1. Zn2SnSiO6 (R3): rigid-ion Morse (force field) elastic stiffness coefficient c44 41.57 GPa, νH 0.313
2. Pd (Fm-3m): GGA-PBEsol elastic stiffness coefficient c44 76.98 GPa, νH 0.381, isotropic aggregate VP 4.761 km/s, transverse elastic wave velocity in the polycrystal 2.085 km/s, elastic Debye temperature θD 287.2 K [lab value: C44 71.73 GPa (single crystal, 300 K), Poisson's ratio 0.39 (296 K, annealed), longitudinal speed of sound 4540 m/s (fcc, 293 K), transverse speed of sound 2.005 km/s (cubic, 0 K), Debye temperature 274 K (low-temperature value)]
3. hexagonal Na3Sb (P63/mmc): PET-OMat-S (machine-learned potential) elastic stiffness coefficient c44 7.26 GPa, νH 0.245, isotropic aggregate VP 3.506 km/s, transverse elastic wave velocity in the polycrystal 2.037 km/s, elastic Debye temperature θD 216.8 K
4. Cd4SSe2Te (P3m1): Stillinger-Weber (force field) elastic stiffness coefficient c44 26.92 GPa, νH 0.265, isotropic aggregate VP 3.975 km/s, transverse elastic wave velocity in the polycrystal 2.247 km/s, elastic Debye temperature θD 243.9 K
5. Zr2CP (P4/mmm): MACE-MPA-0 (machine-learned potential) elastic stiffness coefficient c44 80.00 GPa, νH 0.221, isotropic aggregate VP 7.082 km/s, transverse elastic wave velocity in the polycrystal 4.241 km/s, elastic Debye temperature θD 555.9 K
6. Na (Im-3m): r²SCAN elastic stiffness coefficient c44 6.18 GPa, νH 0.336 [lab value: C44 4.2 GPa (cubic, single crystal, 298 K, adiabatic), Poisson's ratio 0.32 (polycrystal)]
7. MnZnOS (P3m1): SevenNet-l3i5 (machine-learned potential) elastic stiffness coefficient c44 12.31 GPa, νH 0.389, isotropic aggregate VP 4.952 km/s, transverse elastic wave velocity in the polycrystal 2.110 km/s, elastic Debye temperature θD 276.0 K
8. In2TeSe (R3m): PBE+D3(BJ) elastic stiffness coefficient c44 9.97 GPa, νH 0.276
9. Fe2Co3Pd3 (P4mm): EAM (force field) elastic stiffness coefficient c44 95.43 GPa
10. β1-NiZn: PET-OMAD-S (machine-learned potential) elastic stiffness coefficient c44 110.8 GPa, νH 0.299, isotropic aggregate VP 5.385 km/s, transverse elastic wave velocity in the polycrystal 2.883 km/s, elastic Debye temperature θD 424.9 K
11. Au (gold) (I4/mmm): r²SCAN elastic stiffness coefficient c44 33.00 GPa
12. CdAl3 (P-6m2): PET-MAD-S 1.6 (machine-learned potential) elastic stiffness coefficient c44 15.62 GPa, νH 0.376, isotropic aggregate VP 4.769 km/s, transverse elastic wave velocity in the polycrystal 2.126 km/s, elastic Debye temperature θD 274.6 K
13. Hf3Si3N8 (P-6): PET-OMAD-S (machine-learned potential) elastic stiffness coefficient c44 50.22 GPa, νH 0.346, isotropic aggregate VP 5.788 km/s, transverse elastic wave velocity in the polycrystal 2.806 km/s, elastic Debye temperature θD 395.4 K
14. CdInAlO4 (R3m): SevenNet-l3i5 (machine-learned potential) elastic stiffness coefficient c44 26.83 GPa, νH 0.380, isotropic aggregate VP 5.853 km/s, transverse elastic wave velocity in the polycrystal 2.577 km/s, elastic Debye temperature θD 371.0 K
15. Fe2PtNi9 (P4/mmm): MACE-MPA-0 (machine-learned potential) elastic stiffness coefficient c44 128.1 GPa, νH 0.301, isotropic aggregate VP 5.842 km/s, transverse elastic wave velocity in the polycrystal 3.117 km/s, elastic Debye temperature θD 458.8 K
16. CoCuAl (P3m1): EAM (force field) (remark: doubtful: it relaxed to a cell whose proportions differ from the given one's by over 8%) elastic stiffness coefficient c44 25.54 GPa